Simulation summary

When ZrTi3Si4 in Pm, No. 6 is calculated with PET-OMat-S (machine-learned potential), the enthalpy of formation is -0.8 eV per atom. When GeSi2N4 in P2_1/m, No. 11 (constrained to the SnSi2N4 lattice) is calculated with optB88-vdW, the computed E_g is 2.2 eV. When Hf3S4Se2 in P-3m1 is calculated with PBE+D3(BJ), the enthalpy of formation is -1.6 eV per atom. We ran DFT (PBE) on YScAlN3 in P3m1, No. 156 (uniaxial strain ∥ [1-100]: +2.4%) and found that its computed smallest direct gap is 1.419 eV. When a sheet of MgH2O2 is calculated with MACE-MPA-0 (machine-learned potential), the in-plane ⟨Y_2D⟩ is 68.19 N/m. We ran DFT (PBEsol) on Co5Pd3 in Pm, No. 6 ((100)-plane biaxial strain: +0.5%) and found that its magnetic moment is 1.2 μB per atom. We ran r2SCAN meta-GGA on Pb2GeSi5 in Cm and found that its enthalpy of formation is 0.3 eV per atom. When beta-gallium mononitride (P = 3 GPa) is calculated with DFT (PBE), the ε_s is 11. Measurements on GaN (zincblende, F-43m) at ambient pressure find a static permittivity of 9.3. We ran PET-OMAD-S (machine-learned potential) on scandium orthoaluminate in R32, No. 155 ((10-10) plane strained biaxially by +1.5%, remaining dimensions unchanged) and found that its energy relative to the unstrained structure is 6.384 meV per atom and its average in-plane stress (tensile positive) is 6.566 GPa. We ran SevenNet-0 (machine-learned potential) on Ta3Mo3N4 in P4mm (+0.5% uniaxial strain along [110]) and found that its volume is 12 Å³ per atom. We ran DFT (PBE) on RuNiSi4 in R-3m, No. 166 and found that its density of states within about 0.2 eV of the Fermi energy is 0.356 states/eV per atom. When B1 silver monochloride ((001)-plane biaxial strain: -1%) is calculated with GFN1-xTB (tight binding), the volume is 21 Å³ per atom. Measurements on unstrained AgCl (Fm-3m) find a volume of 21.33 Å³/atom (diffraction). We ran HSE06 hybrid DFT on HfSSe in P3m1 (+3% shear strain between [1-100] and [11-20]) and found that its computed smallest direct gap is 2.178 eV. We ran PET-MAD-S 1.6 (machine-learned potential) on epsilon-iron monosilicide in P2_13, No. 198 ((111) plane strained biaxially by +2%, remaining dimensions unchanged) (remark: without LO-TO splitting) and found that its maximum zone-center phonon frequency (no LO-TO splitting) is 448 cm⁻¹. In the lab, unstrained FeSi (cubic B20, P213) shows a highest zone-centre phonon of 436 cm⁻¹ (Raman scattering). When cubic strontium tin oxide in Pm-3m, No. 221 is calculated with DFT-LDA, the volume is 13 Å³ per atom. When SrSnO3 (Pnma) is measured, the volume is 13.13 Å³/atom (diffraction). We ran r2SCAN meta-GGA on Al4C2Si in R3m (remark: doubtful: it includes the strain energy of another functional's geometry) and found that its enthalpy of formation is 0.2 eV per atom. We ran DFT (PBE) on Ni4In7Sb in R3m, No. 160 (constrained to the Au4In7Sb lattice) and found that its mean nearest-neighbor separation is 2.833 Å and its average Ni-site bond length (8 nearest neighbors) is 2.909 Å. We ran r2SCAN meta-GGA on Al4NPSb2 in R3m (at 1 GPa) and found that its volume is 22 Å³ per atom. When Zr5TiN6 in Pmmm, No. 47 is calculated with r2SCAN meta-GGA, the density of states within about 0.4 eV of the Fermi energy is 0.348 states/eV per atom. When CuAu-ordered GaAlN2 in P-4m2, No. 115 is calculated with WC, the computed E_g is 2.9 eV. When TaNbCo4 in P-3m1, No. 164 ((0001)-plane biaxial strain: -2%) is calculated with DFT (PBE), the magnetic moment is 0.0 μB per atom. When orthorhombic ZnSiN2 in Pna21 (+2.4% biaxial strain in the (010) plane) is calculated with TASK, the computed E_g is 4.3 eV. We ran DFT (PBEsol) on LiMg7 in P-6m2, No. 187 and found that its volume is 22 Å³ per atom. When Al4PAs3 in P-4m2 is calculated with PET-MAD-S 1.6 (machine-learned potential), the volume is 22 Å³ per atom. We ran r²SCAN+rVV10 on Ga2NP in P-3m1, No. 164 and found that its enthalpy of formation is 0.3 eV per atom. We ran DFT (PBEsol) on Ag2PbGeTe4 in Ama2, No. 40 ((001)-plane biaxial strain: -2.4%) and found that its energy relative to the unstrained structure is 4.914 meV per atom and its average in-plane stress (tensile positive) is -1.032 GPa. We ran HSE06 hybrid DFT on a sheet of GeSe (-1.5% biaxial strain in its plane) and found that its ionization potential (IP) is 4.1 eV. When SnGe4S4Se in R3m, No. 160 is calculated with rev-vdW-DF2, the lattice parameter a is 3.879 Å, the cell parameter along the c axis is 49.96 Å, the volumetric mass density is 4.717 g/cm^3 and the mean nearest-neighbor separation is 2.635 Å. When hcp elemental magnesium in P6_3/mmc, No. 194 is calculated with EAM (force field), the volume is 23 Å³ per atom. Measurements on it find a volume of 23.79 Å³/atom (diffraction). We ran DFT (PBE) on RuCoAl2 in Fm-3m, No. 225 and found that its intraband plasma frequency ω_p (isotropic average) is 5.590 eV, its bulk resistivity × MFP, directional mean is 10.28 10⁻¹⁶ Ω m², its ν_VRH is 0.254, its isotropic aggregate V_P is 6.955 km/s, its polycrystalline transverse sound velocity is 3.992 km/s and its elastic Debye temperature θ_D is 566.8 K. We ran Stillinger-Weber (force field) on CdZnS2 in R3m, No. 160 (uniaxial strain ∥ [0001]: -0.8%) and found that its volume is 22 Å³ per atom. We ran DFT-LDA on PbReSe4 in P3m1 (at 1.5 GPa) and found that its density of states within about 0.2 eV of the Fermi energy is 0.858 states/eV per atom, its electron spin polarization in an energy window around E_F is 6.62 % and its largest atomic spin magnetic moment is 0.351 Bohr magnetons.